VPO4·H2O (space group C2/c) by r²SCAN+rVV10 => magnetic moment 0.22 μB per atom
rhombohedral Sn2Ni2NbSc (space group R3m) by r2SCAN meta-GGA => density 7.48 g/cm³, cohesive energy 4.96 eV/atom
Li5Ga2Al3S10 (space group C2) by DFT (PBE) => volume 20.2 Å³ per atom
trigonal VTi2NaSe4 (space group P-3m1), element: Na by r²SCAN+rVV10 => mean binding energy of the Na 1.52 eV per atom, mean voltage for removing all the Na 1.52 V, swelling with the Na, against the emptied crystal 12.3 %, energy above rivals with all the Na removed 85 meV per atom, mean binding energy of Na 1.52 eV
K2NiF4-type potassium tetrafluorozincate by HSE06 hybrid DFT => calculated least direct gap 8.14 eV
Co3Ge2 (space group C2/m) by r2SCAN meta-GGA => largest atomic moment 1.54 μB, size of the spin polarisation at Fermi level 0.0 %
BeB2O4 (space group Pm) by r2SCAN meta-GGA => shear modulus 137 GPa, Young's modulus 326 GPa
orthorhombic IrRuNb2Ge2 (space group Pmc21) by r2SCAN meta-GGA => calculated band gap 0.00 eV
double perovskite BiCeBa2O6 (space group C2/m) by r²SCAN+U => magnetic moment 0.00 μB per atom
rhombohedral MoCrO3 (space group R3c) by r2SCAN meta-GGA => formation energy -2.03 eV per atom
CuGaGe2N4 (space group Pc) by r2SCAN meta-GGA => density 6.22 g/cm³, energy above competing phases 65 meV/atom, cohesive energy 4.40 eV/atom
3R-CuLaO2 by r²SCAN+rVV10 => density 5.43 g/cm³, energy above competing phases 56 meV/atom, cohesive energy 6.02 eV/atom
monoclinic TiCrO3 (space group Cc) by r²SCAN+U+rVV10 => formation energy -2.76 eV per atom
cubic NaKF2 (space group Fd-3m) by DFT (PBEsol) => volume 15.4 Å³ per atom
UNpReB6 (space group Pbam) by r2SCAN meta-GGA => volume 10.8 Å³ per atom
tetragonal Rh2GdS (space group P4mm) by r2SCAN meta-GGA => largest atomic moment 7.03 μB, magnetisation 1.16 T, size of the spin polarisation at Fermi level 4 %, lead of parallel spins over the best other order 2 meV per magnetic atom
hexagonal NiSc6SbTe (space group P-6) by DFT (PBE) => volume 21.9 Å³ per atom
orthorhombic SnHfY (space group Pnma) by r2SCAN meta-GGA => magnetic moment 0.42 μB per atom
tetragonal Lu2Ba3O5Cl2 (space group I4/mmm) by optB86b-vdW => density 6.51 g/cm³, energy above competing phases -37 meV/atom
MnNiSi (space group P63/mmc) by r2SCAN meta-GGA => formation energy -0.46 eV per atom
tetragonal Cr5B3 (space group I4/mcm) by DFT (PBE) => volume 9.2 Å³ per atom; vs experimental value: volume 9.91 Å³/atom (diffraction)
rhombohedral Co2S3 (dicobalt trisulfide) (space group R-3c) by DFT (PBE) => density 5.06 g/cm³, energy above competing phases 2 meV/atom, cohesive energy 4.27 eV/atom, states at Fermi level 0.15 per eV per atom; vs experimental value: Co2S3 (Fd-3m): density 4.897 g/cm³
NiTcO3 (space group R-3) by r²SCAN+rVV10 => formation energy -1.49 eV per atom
rhombohedral V3Co3S8 (space group R-3m) by r2SCAN meta-GGA => largest atomic moment 2.19 μB, magnetisation 0.00 T, lead of parallel spins over the best other order -78 meV per magnetic atom
orthorhombic CdBa2As2 (space group Cmc21) by r²SCAN+rVV10 => magnetic moment 0.00 μB per atom
cubic WHgBa2O6 (space group Fm-3m) by r2SCAN meta-GGA => magnetic moment 0.00 μB per atom
monoclinic ZnMgB4C4 (space group P2/m) by HSE06 hybrid DFT => volume 9.2 Å³ per atom
tetragonal ScKCl2F2 (space group P4/mmm) by GW (G0W0 from r²SCAN) => calculated band gap 8.55 eV
hexagonal Nb4C2Te3 (space group P-6m2) by DFT (PBE) => magnetic moment 0.00 μB per atom
orthorhombic SeO2 (selenium(IV) oxide) (space group Cmce) by r2SCAN meta-GGA => density 3.57 g/cm³, energy above competing phases 23 meV/atom, cohesive energy 3.42 eV/atom; vs experimental value: SeO2 (downeyite, P42/mbc): density 4.161 g/cm³ (X-ray)
rhombohedral SiTeS (space group R-3) by DD-r²SCANH with spin-orbit coupling => calculated band gap 3.49 eV
orthorhombic Ca(N3)2 (calcium azide) (space group Fddd) by HSE06 hybrid DFT => calculated band gap 4.76 eV